Benchmark for YMnO3 (P63cm)

Density. Calculations give 5.16 g/cm³ with r2SCAN meta-GGA, 5.28 g/cm³ with DFT (PBEsol) and 5.12 g/cm³ with r2SCAN+U. Measurements give 5.14 g/cm³ (hexagonal, single crystal).

Curie-Weiss temperature. Calculations give -89 K with r2SCAN+U. Measurements give -708 K (hexagonal, single crystal, SQUID magnetometry), -475 K (hexagonal) and -417 K (fitted from 300 to 400 K, by magnetic susceptibility, on a polycrystal).

C44. Calculations give 101 GPa with r2SCAN+U and 101 GPa with r2SCAN+U and HSE06. Experiment gives 98.6 GPa (hexagonal, single crystal, 4 K, pulsed-echo ultrasound).

C33. Calculations give 326 GPa with r2SCAN+U and HSE06 and 325 GPa with r2SCAN+U. Measurements give 298 GPa (hexagonal, single crystal, 4 K, pulsed-echo ultrasound).

Band gap. Calculations give 2.62 eV with HSE06 hybrid DFT, 0.50 eV with DFT-LDA, 1.90 eV with r2SCAN+DMFT at 600 K, paramagnetic, on the r2SCAN+U structure, 2.89 eV with B3LYP, on the r2SCAN+U structure, 3.75 eV with r2SCAN0, 2.88 eV with B3LYP, 3.40 eV with PBE0, 2.04 eV with r2SCANh, on the r2SCAN+U structure, 0.92 eV with PBEsol-1/2, on the r2SCAN+U structure, 2.62 eV with HSEsol, 0.55 eV with DFT (PBEsol), 1.23 eV with SCAN, 0.99 eV with r2SCAN meta-GGA and 0.64 eV with BEEF-vdW. In the lab it is 1.28 eV (optical gap, hexagonal, single crystal, 298 K, absorption edge) and 1.35 eV (optical gap, powder, absorption edge).

Highest zone-center phonon (calculated without LO-TO splitting). Calculations give 755 cm⁻¹ with r2SCAN+U. Experiment gives 685 cm⁻¹ (10 K, Raman).